DFT results

Ga3Al2As4Sb (Imm2) by r²SCAN → cell volume per atom 24 Å³ per atom
AgAsO₄Zn (I4̄, no. 82), (001) in-plane biaxial strain of +1.5% by r²SCAN → cell volume per atom 15 Å³ per atom
AlB₃N₃P (R3m, no. 160) by PBEsol → cell volume per atom 8 Å³ per atom
AlBiO₃ (Cm, no. 8) by r2SCAN+D4 → cell volume per atom 12 Å³ per atom
ordered Sr₀.₇₅Ca₀.₂₅Cl₂ (Pm3̄m, no. 221) by PBEsol → cell volume per atom 27 Å³ per atom
ordered Hf₀.₅Ti₀.₅Au (P4mm, no. 99), P = 2.5 GPa by PET-OMat-S (machine-learned potential) → cell volume per atom 18 Å³ per atom
Ag₃CaZn₂ (Cmmm, no. 65) by HSEsol+SOC → cell volume per atom 19 Å³ per atom
NiAs-type beryllium telluride by GFN1-xTB (tight binding) → cell volume per atom 18 Å³ per atom
Hf₃Pt₂SSe₉ (P3m1, no. 156), uniaxial strain ∥ [11̄00]: +1% by rVV10 → cell volume per atom 24 Å³ per atom
ordered Sc₀.₅In₀.₂₅Al₀.₂₅N (R3̄m, no. 166), (0001) in-plane biaxial strain of -0.75% by r²SCAN → cell volume per atom 11 Å³ per atom
yttrium monoaluminate perovskite, uniaxial strain ∥ [100]: +1.2% by r2SCAN+D3(BJ) → cell volume per atom 10 Å³ per atom [observed: unstrained YAlO3 (P63/mmc): volume = 12.34 Å³/atom (diffraction)]
Al2GaP3 (R3) by GFN1-xTB (tight binding) → cell volume per atom 22 Å³ per atom
BeMg₂O₃ (Imm2, no. 44) by MACE-MPA-0 (machine-learned potential) → cell volume per atom 10 Å³ per atom
YC2 (P6/mmm) by PBEsol → cell volume per atom 10 Å³ per atom [observed: YC2 (I4/mmm): volume = 13.95 Å³/atom (diffraction)]
W2Si (P-3m1) by LDA → cell volume per atom 14 Å³ per atom
In₄N₂PSb (P3m1, no. 156) by HSE06 → cell volume per atom 22 Å³ per atom